First-principles data

According to PBEsol, Al7Co4CuRh2 (Amm2) ([100]–[010] shear strain: +5.4%) has a density of states within about 0.4 eV of the Fermi level of 0.443 states/eV per atom and an energy relative to the unstrained cell of 14.81 meV/atom. At the HSEsol level, MgSb2O6 (P42/mnm) shows a calculated band gap of 2.89 eV. When it is measured, the optical gap is 4.05 eV (the middle of three measurements from 3.86 to 4.3 eV, at an unstated temperature). At the LDA level, MgSe6Zn5 (P3m1) shows a calculated band gap of 1.38 eV. At the PBEsol level, ordered Si0.5Ge0.5 (Cm) shows a shortest distance from Si to another atom of 2.371 Å. At the PBE level, As2B4PSb (P-42m) shows a volume of 14.4 Å³ per atom. According to PBEsol, K6NbSe8V (R3) has a volume of 30.9 Å³ per atom. According to PBE, rutile-type magnesium difluoride (remark: without LO-TO splitting) has a top optical phonon of 494 cm⁻¹. In the lab, MgF2 (P42/mnm) shows a highest zone-centre phonon of 515 cm⁻¹ (polarized Raman scattering at room temperature). At the PET-OMat-S (machine-learned potential) level, Fe4Co3Pt (P4/mmm) shows an elastic constant C44 of 110.7 GPa. According to PBEsol, ordered BaHf0.5Zr0.25Ti0.25O3 (I4mm) (-1.5% strain along the [100] axis, no transverse cell relaxation) (remark: doubtful) has a hole mass (harmonic mean over directions) of 1.236 m_e. At the PBEsol level, ordered Na0.5Li0.5NbO3 (R3) shows a mean electron mass of 1.20 electron masses. According to rVV10, AlGa2Li3S3Se3 (Cm) (remark: doubtful) has a hole mass (harmonic mean over directions) of 0.353 m_e. According to PBE0@PBE, BaF4Hg (R-3m) has a calculated smallest direct gap of 5.266 eV. According to PBEsol, AlLuSe8Ta2 (Cm) has a mean electron mass of 0.48 electron masses. According to PBEsol, Co3GeHf3Si2 (P-6) (lattice fixed to that of Ti3Co3GeSi2) has a calculated band gap of 0.00 eV. At the PBEsol level, ordered Ga0.5Al0.5N (Cm) shows a calculated smallest direct gap of 2.909 eV. At the PET-OMAD-S+D3(BJ) (machine-learned potential) level, ordered In0.5Al0.5P0.5As0.5 (R3m) ((0001) in-plane biaxial strain of +2%) shows an energy relative to the unstrained cell of 8.209 meV/atom and a mean in-plane stress, positive in tension of 2.678 GPa. At the MS2 level, a freestanding sheet of SSeZr (remark: doubtful) shows an electron affinity of 5.16 eV. According to PBEsol, Ba2CdS6Te (I4/m) (at 1.5 GPa) has a density of states within about 0.2 eV of the Fermi level of 0.193 states/eV per atom. According to PBE, ScBN2 (Cm) has a density of states within about 0.4 eV of the Fermi level of 0.107 states/eV per atom. According to rSCAN, GeSi2C3 (Cm) has a density of states within about 0.4 eV of the Fermi level of 0.170 states/eV per atom. At the r2SCAN level, ordered Mg0.2Zn0.8O (Imm2) (+2.4% strain along the [010] axis, no transverse cell relaxation) shows a mean distance to the nearest neighbour of 1.986 Å, a shortest distance from O to its first shell of neighbours of 1.969 Å and a longest distance from O to its first shell of neighbours of 1.999 Å. At the r2SCAN+rVV10 level, BiGaGe2Te5 (P3m1) (+1% strain applied along the [1-100] axis) shows a volume of 29.3 Å³ per atom. At the PBE level, CoFeMnPd (Pmmm) shows a net moment of 1.80 μB per atom. At the WC level, L10 iron platinum (P4/mmm) (at 20 GPa) shows a density of states within about 0.2 eV of the Fermi level of 0.617 states/eV per atom, a mean Fermi velocity of 5.337 10⁵ m/s, a spin polarisation near the Fermi level of -30.15 % and a largest spin moment on one atom of 2.857 μB. When FePt (P4/mmm) is measured, the ordered moment is 2.8 μB (for Fe, by neutron diffraction, on a bulk sample).